Calculated properties

| compound | space group | case | method | remark | result | lab value |
|---|---|---|---|---|---|---|
| orthorhombic MnFe2 | Cmcm | +2.4% (100) biaxial strain | PET-OMat-S (machine-learned potential) | - | V/N 10.7 Å³ per atom | - |
| monoclinic IrAl | Pm | same cell size and shape as AgAl | PBEsol | - | electron-phonon coupling parameter 0.405; electron mean free path (EMFP) at 300 K 5.540 nm | - |
| monoclinic Au2Ga2Se3S | Cm | - | r²SCAN | - | relative permittivity ε_r (electronic contribution, averaged over directions) 6.814; n_avg (long-wavelength limit, mean over directions) 2.610 | - |
| Ni3In2Se2 shandite | - | - | r²SCAN | - | V/N 17.1 Å³ per atom | - |
| tetragonal CaInAlTe4 | P4/nbm | - | PBEsol | - | bulk elastic modulus 28 GPa | - |
| tetragonal CaRu2SiGe | I4mm | same cell size and shape as CaCo2SiGe | r²SCAN | - | phonon-induced electrical resistivity parallel to the basal plane at 300 K 18.93 uOhm cm; 300 K lattice-scattering resistivity along c 37.65 uOhm cm; electron-phonon coupling parameter 0.442; electron mean free path (EMFP) at 300 K 5.028 nm | - |
| monoclinic Ga2Al2P3Sb | C2 | under 6 GPa | PET-OMat-S (machine-learned potential) | - | minimum optical phonon frequency ω_min at the Γ point (imaginary modes negative) 74.74 1/cm | - |
| trigonal GaBAs2 | P3m1 | -1.2% (0001) biaxial strain | TM | - | V/N 17.4 Å³ per atom | - |
| rhombohedral HfZrGe2 | R-3m | same cell size and shape as HfTiGe2 | TPSS | - | computed band gap 0.00 eV | - |
| tetragonal Pt4Pd6LiAg | I4/mmm | - | r²SCAN | - | V/N 15.0 Å³ per atom | - |
| tetragonal Ag5BrI4 | I4/mmm | -1% (110) biaxial strain | DSH+SOC | - | computed band gap 2.26 eV | - |
| hexagonal MgIn2P2 | P63/mmc | - | HSE06 | - | electronic DOS in a window of about ±0.2 eV centered on the Fermi energy 0.023 states/eV per atom | - |
| hexagonal SrPdSb | P-6m2 | +3% uniaxial strain parallel to [1-100] | LDA+SOC | - | electronic DOS in a window of about ±0.2 eV centered on the Fermi energy 0.541 states/eV per atom; average electron speed at the Fermi level 5.482 10⁵ m/s | - |
| rhombohedral WMoO6 | R3m | -1% uniaxial strain parallel to [0001] | HSE06 | - | mean transverse normal strain 0.296 % | - |
| rhombohedral GaAlO3 | R32 | - | r²SCAN | - | computed band gap 4.96 eV | GaAlO3 (alloy, R-3c): band gap 6.45 eV (film, XPS energy-loss onset) |
| cubic Co3PtN | Pm-3m | +2% (001) biaxial strain | HSE12 | - | computed band gap 0.00 eV | - |
| scheelite CaWO4 | - | - | r²SCAN | without LO-TO splitting | ω_max(Γ) 926 1/cm | highest zone-centre phonon 910 cm⁻¹ (spontaneous Raman) |
| tetragonal VRuPt2 | P4/mmm | - | AM05 | - | magnetic moment 0.06 μB per atom | - |
| rhombohedral Cd2Fe3Si | R-3m | +2.4% biaxial strain in (0001), no Poisson relaxation | r²SCAN | without LO-TO splitting | ω_max(Γ) 390 1/cm | - |
| monoclinic CaY4Se7 | Cm | - | PBEsol | - | E_f -1.91 eV per atom | - |
| Mo2InGaO8 | Imm2 | - | HSE06 | - | maximum local spin moment 0.692 Bohr magnetons | - |
| KC2S2 | I4/mmm | - | r²SCAN | - | ρ_calc 1.715 g/cm³; mean NN distance 1.931 Å; cell parameter a 7.847 Å; unit-cell parameter c 8.003 Å; mean distance between the potassium site and the 4 closest atoms 3.422 Å | - |
| YScN2 | Pmmn | -0.75% biaxial strain in the (001) plane | r²SCAN | - | cell parameter a 3.293 Å; lattice parameter b 4.700 Å; unit-cell parameter c 6.687 Å; ρ_calc 5.194 g/cm³; mean NN distance 2.296 Å; minimum first-shell distance around Sc 2.261 Å | - |
| tetragonal Cs2SeCl4Br2 | I4/mmm | -3% (001) biaxial strain | r²SCAN | without LO-TO splitting | ω_max(Γ) 263 1/cm | - |
| tetragonal RuRh4Ga5 | P4/mmm | - | SevenNet-0 (machine-learned potential) | - | c44 45.99 GPa; Poisson's ratio ν_H in the Hill approximation 0.405; longitudinal wave speed c_L in a polycrystal 4.841 km s⁻¹; speed of sound (shear waves, polycrystal) 1.938 km s⁻¹; elastic-constant Debye temperature T_D 270.7 K | - |
| rhombohedral NaNCO | R3m | under 7.5 GPa | r²SCAN+rVV10 | - | average electron effective mass 0.59 m₀ | - |
| hexagonal PtAl6Ge2 | P-62m | - | PBEsol | - | bulk elastic modulus 95 GPa | - |
| monoclinic AgGaP2Se4S2 | C2 | - | optB88-vdW | - | computed band gap 0.48 eV | - |
| Ag4C2SO5 | Pm | - | HSE06 | doubtful: it includes the strain energy of another functional's geometry | ΔE_mix vs. P21/m Ag2CO3 and P21/m Ag2CS3 -1.430 meV/atom | - |
| triclinic Cd2Zn4Se4STe | P1 | - | PBEsol | - | E_f -0.60 eV per atom | - |
| Zr2Ta2SiGe | Cmcm | - | HSE06 | - | V/N 18.3 Å³ per atom | - |
| cubic RhAu3 | Pm-3m | - | r²SCAN | - | electronic DOS in a window of about ±0.4 eV centered on the Fermi energy 0.941 states/eV per atom; shear modulus (VRH average) 22.48 GPa; Hill-averaged Young's modulus 64.70 GPa; highest Γ-point phonon frequency of the simulation cell 172.1 1/cm; mixing enthalpy (reference states: Au and Rh, both in space group Fm-3m) 162.2 meV/atom; Poisson's ratio ν_H in the Hill approximation 0.439 | - |